{"formula": "GeSb₂Te₄", "sg": "R3m, No. 160", "case": "(0001) plane strained biaxially by -1%", "xc": "r2SCAN+rVV10", "theoretical min. direct gap [eV]": 0.307}
{"formula": "ordered Mg₀.₅Hg₀.₅Se", "sg": "P3m1, No. 156", "xc": "HSE06", "theoretical min. direct gap [eV]": 0.942}
{"formula": "ordered Sc₀.₅In₀.₅N", "sg": "R3m, No. 160", "case": "(0001) plane strained biaxially by -1%", "xc": "HSE06", "theoretical min. direct gap [eV]": 2.324}
{"formula": "Y₃InS₆", "sg": "R3, No. 146", "xc": "HSE06", "theoretical min. direct gap [eV]": 3.078}
{"formula": "BeCd2Te3", "sg": "P3m1", "case": "+2.4% biaxial strain in the (0001) plane", "xc": "GLLB-SC", "theoretical min. direct gap [eV]": 1.917}
{"formula": "AgCu2SbTe4", "sg": "I-42m", "case": "+0.75% biaxial strain in the (110) plane", "xc": "HSE06", "remark": "doubtful", "theoretical min. direct gap [eV]": 0.303}
{"formula": "CsLi₂P", "sg": "R-3m, No. 166", "xc": "GW (G0W0 from r2SCAN)", "theoretical min. direct gap [eV]": 1.827}
{"formula": "K₄ZnP₂", "sg": "R-3m, No. 166", "xc": "HSE06", "theoretical min. direct gap [eV]": 1.835}
{"formula": "In₂Te₅", "sg": "C2/m, No. 12", "case": "under uniaxial strain of +2.25% in the [010] direction", "xc": "MS0", "theoretical min. direct gap [eV]": 1.159}
{"formula": "GaAl₅N₆", "sg": "P3m1, No. 156", "xc": "HSE06", "theoretical min. direct gap [eV]": 4.600}
{"formula": "LiHfIrGe", "sg": "F-43m, No. 216", "xc": "HSE06", "theoretical min. direct gap [eV]": 2.364}
{"formula": "ordered Cs₀.₅K₀.₅AgTe", "sg": "P-3m1, No. 164", "case": "with the lattice vectors of CsKNa₂Te₂", "xc": "HSE06", "theoretical min. direct gap [eV]": 1.454}
{"formula": "NaAgSe", "sg": "Cmme, No. 67", "case": "with the lattice vectors of NaAgS", "xc": "PBEsol", "theoretical min. direct gap [eV]": 2.127}
{"formula": "LaCl₂Br", "sg": "R-3m, No. 166", "xc": "HSE06+D3", "theoretical min. direct gap [eV]": 4.617}
{"formula": "LaPbO₂Br", "sg": "I4mm, No. 107", "case": "(001) plane strained biaxially by +2%", "xc": "HSE06", "theoretical min. direct gap [eV]": 4.032}
{"formula": "MoTe₂", "sg": "P-6m2, No. 187", "xc": "HSE06", "theoretical min. direct gap [eV]": 1.549, "expt.": "MoTe2 (P63/mmc): smallest direct gap 1.06 eV (spectroscopic ellipsometry)"}
{"formula": "defect chalcopyrite CdIn₂Te₄", "xc": "r2SCAN", "theoretical min. direct gap [eV]": 1.353, "expt.": "smallest direct gap 1.25 eV"}
{"formula": "Rb2GaScO4", "sg": "P2/m", "xc": "DD-PBE0", "theoretical min. direct gap [eV]": 5.566}
{"formula": "Hf₂ZrSnSe₈", "sg": "P3m1, No. 156", "case": "under +3.6% shear between [11-20] and [0001]", "xc": "HSE06+D3(BJ)", "theoretical min. direct gap [eV]": 1.702}
{"formula": "ordered Ga₀.₈Al₀.₂P₀.₂As₀.₈", "sg": "R3m, No. 160", "case": "(0001) plane strained biaxially by -0.75%", "xc": "HSEsol", "theoretical min. direct gap [eV]": 1.562}
{"formula": "RbAlTe₂", "sg": "I4/mcm, No. 140", "case": "with the lattice vectors of KAlTe₂", "xc": "SG4", "theoretical min. direct gap [eV]": 1.871}
{"formula": "InGaS₂Se", "sg": "Cm, No. 8", "case": "(001) plane strained biaxially by +0.75%", "xc": "DD-RSH-CAM", "theoretical min. direct gap [eV]": 1.920}
{"formula": "BaSeO₃", "sg": "P2₁/m, No. 11", "xc": "HISS", "theoretical min. direct gap [eV]": 5.916}
{"formula": "Zr₃S₃SeTe₂", "sg": "Cm, No. 8", "xc": "PBEsol", "remark": "doubtful: the gap is so narrow that the bands may be crossed or inverted", "theoretical min. direct gap [eV]": 0.398}
{"formula": "BaPbF₆", "sg": "R-3m, No. 166", "xc": "PBEsol", "theoretical min. direct gap [eV]": 3.048}
{"formula": "In3P2Sb", "sg": "Imm2", "case": "on the lattice of In3P2As", "xc": "HISS", "theoretical min. direct gap [eV]": 1.332}
{"formula": "Al₇NAs₆", "sg": "R3, No. 146", "xc": "HISS", "theoretical min. direct gap [eV]": 2.536}
{"formula": "Pb₂Nb₂O₇", "sg": "C2/m, No. 12", "case": "with the lattice vectors of Sn₂Nb₂O₇", "xc": "GW (G0W0 from r2SCAN)", "theoretical min. direct gap [eV]": 4.193}
{"formula": "ZrRhSb", "sg": "F-43m", "case": "+1.5% biaxial strain in the (110) plane", "xc": "LDA", "theoretical min. direct gap [eV]": 1.827}
{"formula": "ordered Mg₀.₄Cd₀.₆Se", "sg": "R-3m, No. 166", "case": "with the lattice vectors of Mg₂Cd₃S₅", "xc": "HSE06", "theoretical min. direct gap [eV]": 1.369}
{"formula": "CuPt-ordered In₀.₅Al₀.₅P", "sg": "R3m, No. 160", "case": "(0001) plane strained biaxially by -2%", "xc": "DSH", "theoretical min. direct gap [eV]": 2.451, "expt.": "In0.5Al0.5P (zincblende random alloy, F-43m): smallest direct gap 2.6 eV (film, low-temperature optical absorption)"}
{"formula": "Ta2O5", "sg": "Cmmm", "case": "at 4.5 GPa", "xc": "B3PW91", "theoretical min. direct gap [eV]": 4.502, "expt.": "Ta2O5 (Amm2) at ambient pressure: band gap 4.0 eV (powder, diffuse reflectance)"}